Calculated properties

Calculations on a sheet of SnGe<sub>5</sub>Te<sub>3</sub>Se<sub>3</sub> with GGA-PBEsol (remark: doubtful) yield an ionization energy of 4.26 eV.

Calculations on molybdenum (Mo) (external pressure of 8 GPa) with GGA-PBEsol yield a density of states within about 0.2 eV of the Fermi level of 0.606 states/eV per atom, a mean Fermi velocity of 8.269 10⁵ m/s and a melting point of 3063 K. Measurements on Mo (bcc, Im-3m) at ambient pressure find a melting point of 2880 K.

Calculations on HfZrNb2Se8 (P2/m) with GGA-PBE yield an energy of formation of -0.66 eV/atom.

With rev-vdW-DF2, we obtain for scandium(III) oxide (Sc<sub>2</sub>O<sub>3</sub>) (R-3c) a volume of 11.7 Å³/atom. Measurements on Sc2O3 (Ia-3) find a volume of 11.96 Å³/atom (diffraction).